Calculated properties

Compound; Space group; System; Functional; Remark; Result; measured
Cs₂Pb₂Br₃I₃; Cmmm; +1.5% equibiaxial strain in (010), other strain components zero; PBE0@PBE; -; calculated smallest direct gap 2.654 eV; Cs2Pb2Br3I3 (alloy, Pnma): band gap 2.17 eV (film, 295 K, optical absorption)
Mn₆AlGaC₂; Fm3̄m; +1.6% uniaxial deformation along [111], cell otherwise fixed; DFT (PBE); -; magnetic moment 0.8 μB per atom; -
Nb3Mo3C4; P4mm; +1.6% biaxial strain in the (001) plane; MACE-MPA-0 (machine-learned potential); -; volume 13 Å³ per atom; -
ordered InP₀.₆₂₅As₀.₃₇₅; Pm; +1.6% uniaxial strain parallel to [100]; DFT (PBE); -; "lattice constant a 7.105 Å; lattice constant b 8.498 Å; lattice constant c 7.368 Å; density 4.846 g/cm³; mean distance to the nearest neighbour 2.600 Å; shortest distance from As to its first shell of neighbours 2.654 Å"; -
B2 CoGa; -; -; DFT (PBE); without LO-TO splitting; highest zone-center phonon 229 cm⁻¹; -
wurtzite AlN; P63mc; -4.5% biaxial strain in the (11-20) plane; SevenNet-l3i5+D3(BJ) (machine-learned potential); -; "energy relative to the unstrained cell 46.11 meV/atom; mean in-plane stress, positive in tension -14.87 GPa"; -
Si; Ia-3; -; DFT (PBE); "doubtful; without LO-TO splitting"; highest zone-center phonon 446 cm⁻¹; Si (Fd-3m): highest zone-centre phonon 520 cm⁻¹ (Raman scattering)
rhombohedral potassium niobium oxide; R3m; +2% equibiaxial strain in (0001); DFT (PBE); -; "lattice constant a 5.842 Å; lattice constant c 7.005 Å; density 4.330 g/cm³; mean distance to the nearest neighbour 2.056 Å; shortest distance from O to its first shell of neighbours 1.875 Å; longest distance from O to its first shell of neighbours 1.875 Å"; unstrained KNbO3 (distorted perovskite, Amm2): density 4.62 g/cm³
Li₂NiTiS₄; P2/m; +1% uniaxial strain parallel to [001]; DFT (PBEsol); -; "density of states within about 0.2 eV of the Fermi level 0.474 states/eV per atom; spin polarisation near the Fermi level -28.11 %; largest spin moment on one atom 0.234 μB; energy relative to the unstrained cell 0.263 meV/atom; uniaxial stress, positive in tension 0.611 GPa"; -
tantalum(V) oxide; Cmmm; -; DFT (PBEsol); -; volume 14 Å³ per atom; Ta2O5 (Pmmm): volume 12.73 Å³/atom (diffraction)
Mg₂Hg₂SeTe₃; Pmm2; -; SevenNet-0 (machine-learned potential); -; lowest optical phonon at the zone centre (negative if imaginary) 24.81 cm⁻¹; -
MnFeCo3Ni3; P4mm; -; r2SCAN meta-GGA; doubtful: it includes the strain energy of another functional's geometry; formation energy -0.1 eV per atom; -